Computed values

Compound, Symmetry, Functional, V/N [Å3/atom], experiment
B4Sb3P, #215, DFT (r2SCAN), 16, -
orthorhombic Bi2Se3, Pnma, PET-OMAD-S+D3(BJ) (machine-learned potential), 26, volume = 28.11 Å³/atom (diffraction)
Li3GaAlInO6, #8, DFT (PBEsol), 9, -
YAl3N4, #65, DFT (r2SCAN), 10, -